At the PBEsol level, neutral V_Al (next to 5 Al, 1 Nb, 4 Ni and 4 Ru) in Nb₂Ru₃Ni₃Al₄ (space group P1) (36-atom supercell, referenced to the pure elements) (remark: doubtful: it relaxed to a cell whose proportions differ from the given one's by over 8%) shows a formation energy E_f of 2.9 eV.

At the optPBE-vdW level, a (110)-oriented surface of TiTa₂Te₄ (space group C2/m) (thickness t = 3.5 Å) shows a workfunction of 4.3 eV.

At the r2SCAN level, the (10-10) surface of Ca2CuAl3 (space group P63/mmc) (4.8 Å film) shows a mean NN distance of 2.834 angstrom, a z_max − z_min of the slab's atomic positions of 3.805 angstrom and a minimum interatomic distance of 2.605 angstrom.

According to r2SCAN+rVV10, full-Heusler HfNi2Sn (space group Fm-3m) has an average volume per atom of 15 Å^3/atom. Experiment gives HfNi2Sn (Fm-3m) a volume of 15.19 Å³/atom (diffraction).

According to r2SCAN+D4, S_O in Sr₂CuO₂Cl (space group R3̄m) (substituted fraction x = 1/8) has a substitution energy of 2.3 eV.

According to mBEEF, Pb_In in MgIn₂Ga₉ (space group P4/mmm) (substituted fraction x = 1/8) has a density of electronic states g(E) within roughly 0.4 eV on either side of the Fermi level of 0.371 states/eV per atom.

According to MS-PBEl, Pd₆Te₅S (space group R32) (remark: doubtful: it includes the strain energy of another functional's geometry) has an energy of mixing ΔE_mix (reference states: PdTe and PdS, both in space group P63/mmc) of 20.89 meV per atom.

According to r2SCAN, P_O in wurtzite beryllia (space group P6₃mc) (substituted fraction x = 1/36) has a net spin magnetization integrated over the cell of 1 μB and a maximum local spin moment of 0.298 μB.

According to LDA, Sb substituting for Mo in D019 MoCo3 (space group P63/mmc) (1 in 6) has a density of electronic states g(E) within roughly 0.4 eV on either side of the Fermi level of 1.068 states/eV per atom, a net spin magnetization integrated over the cell of 0.006 μB and a maximum local spin moment of 0.000 μB.

At the r2SCAN level, Zr₃TiPt₄Pd₈ (space group I4/mmm) shows an enthalpy of formation of -0.9 eV per atom.

At the HSE06 level, neutral Naᵢ in Na₂Te₃Mo₃O₁₆ (space group C2) (24-atom simulation cell) (remark: doubtful: the result may have an error that comes from the set-up or the analysis) shows a maximum local spin moment of 0.450 μB.

According to PBEsol, ScZr9In2 (space group P4/mmm) has a density of electronic states g(E) within roughly 0.4 eV on either side of the Fermi level of 1.096 states/eV per atom.

According to PBEsol, CaLa₅ (space group P4/mmm) has an enthalpy of formation of 0.0 eV per atom.

According to HISS+SOC, BaInAlTe₄ (space group P4/nbm) has a calculated electronic band gap of 1.6 eV.

According to LDA, Rb2SnBr2Cl4 (space group I4/mmm) has an average volume per atom of 27 Å^3/atom.

According to HSE06, neutral V_Y in YRh₂As₂ (space group P4/nmm) (30-atom supercell, referenced to the pure elements) (remark: doubtful: it includes the strain energy of another functional's geometry) has a formation energy E_f of 4.4 eV.

According to PBEsol, RuRh₄ (space group I4/m) has a density of electronic states g(E) within roughly 0.2 eV on either side of the Fermi level of 1.181 states/eV per atom, a shear modulus (VRH average) of 187.7 GPa, a Hill Young's modulus EH of 467.5 GPa, a second-order elastic constant C11 of 524.2 GPa, a second-order elastic constant C12 of 181.7 GPa and a second-order elastic constant C13 of 212.6 GPa.

At the PET-OMAD-S (machine-learned potential) level, Pd₈TeSe (space group C2) shows a shear modulus (VRH average) of 28.08 GPa, a Hill Young's modulus EH of 79.52 GPa, a highest zone-center phonon frequency of the computed cell of 231.6 cm⁻¹, a Voigt-Reuss-Hill Poisson ratio ν_VRH of 0.416, a speed of sound (longitudinal, polycrystalline) of 4.167 km/s and a vt (polycrystal) of 1.581 km/s.

At the PBEsol level, Al₆AsN₅ (space group P31m) shows a k (193 nm) of 1.707, an orientationally averaged refractive index in the long-wavelength limit of 2.426 and a signed birefringence (nε − nω) of 0.091.

At the HSE06 level, Ni substituting for Al (site 2 of 3) in SrGa2Al6 (space group P4/mmm) (1 in 24) (remark: doubtful) shows a substitution energy of -0.7 eV.

At the PBEsol level, Ti₂Nb₆GaB₇ (space group Fmm2) (intermediate pair) shows a density of electronic states g(E) within roughly 0.4 eV on either side of the Fermi level of 0.311 states/eV per atom and an energy change ΔE on forming the pair from isolated defects of -0.262 eV.

According to r2SCAN, S_C in CaMo₂Ge₂C (space group P4/mmm) (substituted fraction x = 1/4) has an a-axis lattice constant of 4.237 angstrom, a c of 5.750 angstrom, a doped-site bond distance d_avg, averaged over the 4 nearest neighbours of 2.404 angstrom and an atomic volume change ΔΩ/Ω0 of 3.636 %.

According to PBEsol, FeIr2Pd (space group R3m) (remark: without LO-TO splitting) has a top zone-centre optical mode of 317 cm⁻¹.

At the LDA level, Sn substituting for Ti in Ti2Cl3I3 (space group Amm2) (1 in 8) (remark: doubtful: the moment doesn't fit the electron count, so bands are partly filled on this k-mesh) shows a net spin magnetization integrated over the cell of 1.504 μB and a maximum local spin moment of 0.433 μB.